DFT results

Task: estimate the PBE+U result for tetragonal CoBa3O4F [I4/mcm, no. 140].
Answer: largest single-site spin moment (m_max) 2.940 Bohr magnetons

Q: What does GGA-PBE give for Hf6Mn16Ge7 [Fm-3m]?
A: The largest single-site spin moment (m_max) is 2.400 Bohr magnetons.

Q: What does r²SCAN give for tetragonal CrV2Rb2O7 [P-421m, no. 113]?
A: The largest single-site spin moment (m_max) is 3.550 Bohr magnetons.

Q: What does HSEsol give for trigonal silver chromium disulfide [P-3m1, no. 164] (on the lattice of NaCrS2)?
A: The largest single-site spin moment (m_max) is 3.109 Bohr magnetons.
Experimentally, AgCrS2 (R3m) has an ordered moment of 2.66 μB (for Cr, at 1.5 K, by neutron diffraction, on a powder).

Q: What does LDA+U give for tetragonal NiKNaF4 [I4mm, no. 107] (-1.2% biaxial strain in the (001) plane)?
A: The largest single-site spin moment (m_max) is 1.749 Bohr magnetons.

Q: What does GGA-PBE give for cubic SRO [Pm-3m, no. 221] (on the lattice of SrHfO3) (remark: doubtful)?
A: The largest single-site spin moment (m_max) is 1.634 Bohr magnetons.
In the lab, unstrained SrRuO3 (Pnma) shows an ordered moment of 1.4 μB (for Ru, neutron powder diffraction).

Q: What does PBE+U give for cubic VSrO3 [Pm-3m, no. 221] (remark: doubtful)?
A: The largest single-site spin moment (m_max) is 1.062 Bohr magnetons.

Task: estimate the r²SCAN result for orthorhombic NiAuF4 [Cmmm, no. 65].
Answer: largest single-site spin moment (m_max) 1.690 Bohr magnetons

Task: estimate the r²SCAN result for trigonal Mn2TiCa3O9 [P-3m1, no. 164].
Answer: largest single-site spin moment (m_max) 2.750 Bohr magnetons

Q: What does GGA-PBEsol give for tetragonal Ni3Ag3Mn2 [P-4m2, no. 115]?
A: The largest single-site spin moment (m_max) is 3.866 Bohr magnetons.

Q: What does GGA-PBEsol give for an ultrathin sheet of Bi2MnTe4?
A: The largest single-site spin moment (m_max) is 4.349 Bohr magnetons.

Q: What does GGA-PBE give for spinel cobalt rhodite (-2.25% biaxial strain in the (001) plane)?
A: The largest single-site spin moment (m_max) is 2.247 Bohr magnetons and the direction-averaged in-plane stress σ_ip (positive for tension) is -5.601 GPa.
Experiment gives unstrained CoRh2O4 (cubic spinel, Fd-3m) an ordered moment of 3.11 μB (for Co, 4 K, neutron powder diffraction).